DFT results

MgSe₂Sr [P4/mmm] | revTPSS | calculated smallest direct gap: 1.167 eV
AlTi₂Zr₃ [R32], neutral vacancy on the titanium sublattice, 24-atom supercell | DFT (PBEsol) | mean outward shift of the defect site's first shell of neighbours: 0.002 Å | largest shift of a host atom: 0.346 Å
NiPt₂, (0001) thin film, ~13 Å slab cut parallel to {111} of the cubic parent structure, with Pd occupying the outermost Pt sites | DFT (PBE) (remark: doubtful) | magnetic moment: 0.52 μB per atom
LiNa₂ [P3̄m1] | DFT (PBEsol) | density: 0.949 g/cm³ | mean distance to the nearest neighbour: 3.337 Å | lattice constant a: 5.581 Å | lattice constant c: 6.863 Å | mean distance from Li to its 8 nearest neighbours: 3.414 Å | mean distance from Na to its 8 nearest neighbours: 3.427 Å
pyrite-type PdSe₂ | r2SCAN meta-GGA | density of states within about 0.4 eV of the Fermi level: 0.542 states/eV per atom
FeCoNi [I4mm] | SevenNet-0 (machine-learned potential) (remark: doubtful: it relaxed to a cell whose proportions differ from the given one's by over 8%) | elastic constant C44: 65.57 GPa
FeMnNi [Pmmm], (110) slab, film 6.0 angstroms in thickness | DFT (PBEsol) (remark: doubtful) | calculated band gap: 0.00 eV
AlO₄V [I4̄m2], (100) slab, film 5.5 angstroms in thickness | DFT (PBE) | electron affinity: 6.56 eV
InS₂Se₂Ta [Pm], two-dimensional crystal, 2 monolayers | HSE06 hybrid DFT (remark: doubtful) | ionization energy: 6.02 eV
layered hexagonal AlN, (101̄0) slab, film 11.4 angstroms in thickness | PBEsol+D3(BJ) | electron affinity: 2.79 eV; vs measured: AlN (phase not stated): electron affinity 1.9 eV (clean surface, approximate)
CdTe [P3m1], neutral Te vacancy, 36-atom cell | HSE06@PBE | calculated widest gap near the Fermi level: 1.771 eV | calculated gap between filled and empty levels: 1.771 eV; vs measured: undoped CdTe (zincblende, F-43m): band gap 1.56 eV (300 K)
Se₃TeW₂ [P1̄] | rev-vdW-DF2 | calculated widest gap near the Fermi level: 0.849 eV | calculated gap between filled and empty levels: 0.849 eV
ullmannite-type PdSbS [P213], Pb substituting for Sb, 1 in 8 | DFT (PBE) | substitution energy: 0.19 eV
Pt₄S₂Se₃Te₃ [P3m1] | PBE+D3(BJ) | lattice constant a: 3.839 Å | lattice constant c: 19.30 Å
AgLi [I4₁/amd] | DFT (PBE) | lattice constant a: 4.732 Å | lattice constant c: 6.049 Å | density: 5.629 g/cm³ | mean distance to the nearest neighbour: 2.808 Å | shortest distance between two atoms: 2.808 Å; vs measured: a = 3.961, c = 8.283 Å (powder diffraction); AgLi (CsCl type, Pm-3m): density 5.99 g/cm³
MoO₆S₃W₂ [Cmmm] | PET-MAD-S 1.6 (machine-learned potential) | bulk modulus: 125 GPa
Sn2STe [R-3m], (11-20) surface, 8.5 Å film | SCAN | electron affinity: 3.83 eV
SnSi2Ge3 [I-4m2], (100) surface, 6.1 Å film, hydrogen-capped | PBE0@PBE | ionization energy: 5.18 eV
Hf₃O₈Zr [Amm2], neutral vacancy on the oxygen sublattice (site 5 of 6), 24-atom cell, chemical potentials of the pure elements | DFT (PBE) | formation energy: 6.14 eV
PtAgCu3 [R3m] | DFT (PBE) | lattice constant a: 2.735 Å | lattice constant c: 32.52 Å
AsGa₂Sb [P3m1], (112̄0) slab, film 4.2 angstroms in thickness | SevenNet-l3i5 (machine-learned potential) | surface energy: 0.37 J/m²
O₇P₂Sn [P1̄], fluorine on the oxygen site (site 5 of 7), 1 out of 28 | r2SCAN meta-GGA | calculated widest gap near the Fermi level: 2.777 eV | calculated gap between filled and empty levels: 1.052 eV
AlGa₂In₂P₅ [R3m], (112̄0) slab, film 4.0 angstroms in thickness | r2SCAN meta-GGA (remark: doubtful: it includes the strain energy of another functional's geometry) | surface energy: 0.63 J/m²
rock salt FK, (001) slab, film 5.3 angstroms in thickness | DFT-LDA | ionization energy: 6.36 eV; vs measured: FK (Fm-3m): ionisation energy 10.44 eV (photoelectric threshold)
Sb₂Te₃ [R3̄m], neutral vacancy on the antimony sublattice, 35-atom supercell at -1% (0001) epitaxial strain | PBE+D3(BJ) | mean outward shift of the defect site's first shell of neighbours: -0.103 Å | largest shift of a host atom: 0.153 Å
CdHg2SeTe2 [P3m1], neutral Cd vacancy, 24-atom cell | r2SCAN+D3(BJ)-ATM | calculated widest gap near the Fermi level: 0.308 eV | calculated gap between filled and empty levels: 0.000 eV
GeSSe [P3m1], Ta substituting for Ge, 1 in 9 | r2SCAN+D3(BJ) | substitution energy: -2.39 eV
CuO₂Sn [P4mm] | rev-vdW-DF2 (remark: doubtful) | density of states within about 0.2 eV of the Fermi level: 0.407 states/eV per atom | mean Fermi velocity: 3.450 10⁵ m/s
GaAlO3 [Cm] | DFT (PBE) | lattice constant a: 12.19 Å | lattice constant b: 3.011 Å | lattice constant c: 5.793 Å
NbSe₄TaTe₄ [P2] | r2SCAN meta-GGA | formation energy: -0.45 eV per atom
GdGe₂Y [Amm2], (010) slab, film 4.3 angstroms in thickness | LDA+U (remark: doubtful: it includes the strain energy of another functional's geometry) | surface energy: 1.91 J/m²
Pt₂Se₃Te [P3m1], two-dimensional crystal, 3 monolayers | DFT-LDA | density of states within about 0.2 eV of the Fermi level: 0.290 states/eV per atom